DFT results

Q: What does WC give for YCr₂AlO₆ [No. 146]?
A: The magnetic moment is 0.60 μB per atom.

Q: What does PBEsol+D3(BJ) give for Cd2InSbO6 [R3] (+1.5% uniaxial strain along [0001])?
A: The calculated band gap Eg is 0.68 eV.

Task: estimate the OFR2 result for Mn₄ZnGaN₂ [No. 187].
Answer: N(E) within ~0.2 eV of EF 0.716 states/eV per atom, near-EF spin polarization -10.31 % and maximum local spin moment 2.763 μ_B

Task: estimate the PBEsol result for ScPtCo₂ [No. 123] (remark: doubtful: it relaxed to a cell whose proportions differ from the given one's by over 8%).
Answer: elastic stiffness constant C12 168.1 GPa, elastic stiffness constant C13 144.5 GPa, elastic stiffness constant C33 214.8 GPa, elastic stiffness constant C44 110.5 GPa, maximum local spin moment 1.385 μ_B and Poisson's ratio (Voigt–Reuss–Hill average) 0.319

Q: What does MACE-MPA-0 (machine-learned potential) give for B19 TiPt [No. 51] (+1.5% [010] uniaxial strain)?
A: The energy difference ΔE with respect to the unstrained lattice is 2.588 meV/atom and the uniaxial stress (tension positive) is 3.412 GPa.

Task: estimate the r²SCAN+D3(BJ) result for tellurite (tellurium dioxide) (external pressure of 6 GPa).
Answer: calculated minimum direct energy gap 2.717 eV
When TeO2 (Pbca) at ambient pressure is measured, the optical gap is 3.7 eV (optical absorption).

Task: estimate the r²SCAN result for YbNi₂As₂ [No. 139] (remark: doubtful: the average over energy may be far from the value at the Fermi level itself, and can even change the other way).
Answer: N(E) within ~0.2 eV of EF 0.854 states/eV per atom

Task: estimate the r²SCAN result for AuVS₂ [No. 166] (external pressure of 15 GPa).
Answer: N(E) within ~0.2 eV of EF 0.384 states/eV per atom and average Fermi velocity 4.135 10⁵ m/s

Q: What does WC give for L12 CrPd₃?
A: The magnetic moment is 0.00 μB per atom.

Q: What does MACE-MPA-0 (machine-learned potential) give for IrRh₂CoAl₄ [No. 166]?
A: The bulk modulus B is 209 GPa.

Q: What does HSE06 give for CoNi₃Al₄ [No. 123]?
A: The N(E) within ~0.2 eV of EF is 0.213 states/eV per atom, the near-EF spin polarization is 0.43 % and the maximum local spin moment is 1.462 μ_B.

Q: What does rev-vdW-DF2 give for GaSeO [No. 1]?
A: The atomic volume is 17.0 A^3/atom.

Q: What does r²SCAN give for SnSi5 [R32]?
A: The hole effective mass (harmonic mean over directions) is 0.236 m_e, the isotropic shear modulus μ (Hill approximation) is 57.71 GPa, the Hill-averaged Young's modulus is 140.7 GPa, the elastic stiffness constant C11 is 170.7 GPa and the elastic stiffness constant C12 is 47.78 GPa.

Task: estimate the HSE06 result for Li₃AcBi₂ [No. 164].
Answer: calculated minimum direct energy gap 1.173 eV and hole effective mass (harmonic mean over directions) 0.206 m_e

Q: What does r²SCAN give for Ni5Ge [C2/m] (+1% biaxial strain in the (100) plane)?
A: The a is 7.696 Å, the unit cell dimension b is 3.595 Å, the lattice constant c is 5.005 Å, the crystal density is 9.202 g/cc, the mean nearest-neighbour (NN) spacing is 2.446 Å and the shortest center-to-vertex distance in the Ni coordination polyhedron is 2.439 Å.

Q: What does r²SCAN+rVV10 give for Sr₄O₂TeSe [No. 38]?
A: The calculated band gap Eg is 2.00 eV.